formula  symmetry  case  method  remark  result  experimental value
B20 RuGe  P213  +2% uniaxial strain along [111]  HSE06 hybrid DFT  doubtful  theoretical direct gap Eg,dir 0.639 eV  unstrained RuGe (B20 cubic, P213): band gap = 0.15 eV (ceramic, electrical resistivity)
C2Mg  P42/mnm, #136  -0.5% biaxial strain parallel to (001)  HSE06 hybrid DFT  -  theoretical direct gap Eg,dir 4.005 eV  -
CdRbSb  P63/mmc, #194  -  MGGAC  -  theoretical direct gap Eg,dir 1.137 eV  -
rock-salt BaO  Fm-3m  -  TPSS  -  theoretical direct gap Eg,dir 2.098 eV  smallest direct gap = 3.98 eV (NaCl type, single crystal, 2 K, direct gap at X point)
K2Na2SnO4  C2/m  -  r2SCAN+D3(BJ)  -  theoretical direct gap Eg,dir 1.745 eV  -
CdPb4SnTe6  P-3m1, #164  -  r2SCAN meta-GGA  -  theoretical direct gap Eg,dir 0.888 eV  -
Rb2HfBr4I2  C2/m  -  DFT (PBEsol)  -  theoretical direct gap Eg,dir 2.735 eV  -
AsB2P  P-4m2, #115  shear strain of +1.5% between the [100] and [001] directions  GLLB-SC  -  theoretical direct gap Eg,dir 1.778 eV  -
CaO2  Cmcm  -  GLLB-SC  -  theoretical direct gap Eg,dir 5.635 eV  -
BaMg2N2  P-3m1, #164  pressure: 3 GPa  r2SCAN0  -  theoretical direct gap Eg,dir 3.185 eV  -
AsRuTe  P21/c, #14  shear strain of +5.4% between the [100] and [010] directions  RS-DDH  -  theoretical direct gap Eg,dir 1.389 eV  -
Cs2IN3  P4/mbm, #127  at the lattice parameters of Rb2N3I  revM06  -  theoretical direct gap Eg,dir 6.762 eV  -
Rb2AgNbO4  I-42m  on the lattice of Rb2KNbO4  HSE06 hybrid DFT  -  theoretical direct gap Eg,dir 3.552 eV  -
AsSI  C2/m  on the lattice of SbSI  GLLB-SC  -  theoretical direct gap Eg,dir 2.261 eV  -
As4Ca3Cd2Cu2  P-3m1, #164  at the lattice parameters of Ca3Mg2Cu2As4  r2SCAN meta-GGA  -  theoretical direct gap Eg,dir 0.681 eV  -
full-Heusler Ru2SnZr  -  -0.5% biaxial strain parallel to (001)  HSE06 hybrid DFT  doubtful  theoretical direct gap Eg,dir 0.496 eV  -
BiNa3Nb2O9  P-3m1, #164  -  B3PW91  -  theoretical direct gap Eg,dir 3.889 eV  -
MgNb2O6  Amm2, #38  at the lattice parameters of MgV2O6  HSE06 hybrid DFT  -  theoretical direct gap Eg,dir 4.964 eV  unstrained MgNb2O6 (Pbcn): optical gap = 4.2 eV (single crystal, 15 K, optical absorption edge)
PbS2  P63mc, #186  -  HSE06+D3(BJ)  -  theoretical direct gap Eg,dir 1.027 eV  -
Ge4NiPt3Zr4  R3m, #160  -  r2SCAN meta-GGA  -  theoretical direct gap Eg,dir 1.444 eV  -
AgAuS4  P2/c, #13  -  HSE06 hybrid DFT  -  theoretical direct gap Eg,dir 1.563 eV; directionally averaged hole effective mass (harmonic mean) 0.505 m0  -
Ag2In2SeS3  C2  +1% biaxial strain in the (001) plane  evGW0@r2SCAN  -  theoretical direct gap Eg,dir 1.164 eV  -
AgCaSbO4  I-4  -  HISS  doubtful: it relaxed to a cell whose proportions differ from the given one's by over 8%  theoretical direct gap Eg,dir 3.915 eV; directionally averaged hole effective mass (harmonic mean) 6.277 m0  -
Li2YBiTe4  P2/m  -  GW (G0W0 from r2SCAN)  -  theoretical direct gap Eg,dir 2.243 eV  -